DFT results

Within HISS, Ti₃Pd₂PtIn₃ (P6̄2m) (+3.6% uniaxial strain along [0001]) is found to have a DOS near EF (about ±0.2 eV) of 0.272 states/eV per atom, an electron spin polarization in an energy window around EF of -72.86 % and a largest atomic spin magnetic moment of 1.083 μB.
Within r2SCAN+D3(BJ)-ATM, Y₂Ag₂MgGa₂ (P1) (P1 order) is found to have a DOS near EF (about ±0.4 eV) of 0.548 states/eV per atom.
F (R-3m) (at 4 GPa) was studied in r2SCAN+D3(BJ) (remark: doubtful: two programs disagree under rVV10), where its theoretical lowest direct band-gap energy E_dir equals 2.978 eV.
Within PBEsol+DMFT, Ti₅Nb₄Al (P4/mmm) is found to have a largest local d moment surviving at long times in the paramagnet of 0.316 μB, a highest instantaneous on-site magnetic moment of the d electrons of 1.794 μB and a mass enhancement factor of 1.195.
MnFeZn₄ (Immm) was studied in PBEsol+DMFT, where its largest local d moment surviving at long times in the paramagnet equals 3.076 μB and its highest instantaneous on-site magnetic moment of the d electrons equals 3.284 μB.
Ba2AuO2F (R-3m) was studied in SevenNet-0 (machine-learned potential), where its formation energy per atom equals -2.3 eV/atom.
Within r2SCAN meta-GGA, Cs₂CaZn₂S₄ (C2/m) is found to have an effective mass of electrons of 0.32 m0.
powellite (CaMoO₄) was studied in r2SCAN meta-GGA, where its theoretical lowest direct band-gap energy E_dir equals 3.773 eV. In experiments on CaMoO4 (I41/a), the band gap is 4.5 eV (tetragonal scheelite, single crystal, optical absorption).
Within DFT (PBEsol), Sc6Ni2Ga3Sn (I4mm) is found to have a DOS near EF (about ±0.4 eV) of 0.700 states/eV per atom.
Within HSE06 hybrid DFT, AgCuIn2S4 (Ama2) is found to have a theoretical band gap Eg of 0.5 eV.
TiV₂NbO₈ (P2/m) was studied in MS-B86bl, where its DOS near EF (about ±0.4 eV) equals 0.313 states/eV per atom, its electron spin polarization in an energy window around EF equals 96.19 % and its largest atomic spin magnetic moment equals 1.416 μB.
Mg3CdHfO6 (R3m) was studied in r2SCAN meta-GGA, where its DOS near EF (about ±0.4 eV) equals 0.283 states/eV per atom.
BaLa2Nb2O9 (I4/mmm) (-1% uniaxial strain along [100]) was studied in DFT (PBEsol), where its volume per atom equals 14 A^3/atom.
TaSe₂ (R3m) (at 6 GPa) was studied in vdW-DF3-opt2, where its volume per atom equals 20 A^3/atom. In experiments on TaSe2 (P63/mmc) at ambient pressure, the volume is 21.67 Å³/atom (diffraction).
Within r2SCAN+rVV10, Ti₂SnPtS₈ (P3m1) is found to have an effective mass of electrons of 0.92 m0.
ordered GaSe₀.₇₅S₀.₂₅ (P3m1) was studied in r2SCAN+D3(BJ), where its nearest-neighbor distance averaged over all atoms equals 2.419 Å, its a-axis length equals 3.711 Å, its lattice constant c equals 15.91 Å and its mean Ga-site bond distance (CN = 4) equals 2.426 Å.
SiP₂O₇ (P6₃/m) (-1% biaxial strain in the (0001) plane) was studied in revTPSS, where its volume per atom equals 12 A^3/atom. In the lab, unstrained SiP2O7 (P21/c) shows a volume of 10.88 Å³/atom (diffraction).
Ba3LaCu4 (P4/mmm) was studied in OFR2 (remark: doubtful: it includes the strain energy of another functional's geometry), where its formation energy per atom equals 0.0 eV/atom.
Within HISS, Al₅WCo₄ (P4/mmm) is found to have a theoretical band gap Eg of 0.0 eV.
Zr₂V₂B₃ (C2/m) was studied in DFT (PBEsol), where its volume per atom equals 13 A^3/atom.
TiPt₈ (I4/mmm) was studied in r2SCAN meta-GGA, where its volume per atom equals 15 A^3/atom. As measured, it has a volume of 14.96 Å³/atom (diffraction).
Sr₂ScNbO₆ (I4/m) was studied in HSE06 hybrid DFT, where its theoretical band gap Eg equals 4.6 eV.
ordered In₀.₇₅Al₀.₂₅P₀.₇₅As₀.₂₅ (Pmm2) (on the lattice of Ga3AlP3As) was studied in DFT-LDA, where its theoretical lowest direct band-gap energy E_dir equals 1.278 eV.
Ca₂Rh₂Zn (Immm) was studied in MACE-MPA-0 (machine-learned potential), where its volume per atom equals 21 A^3/atom.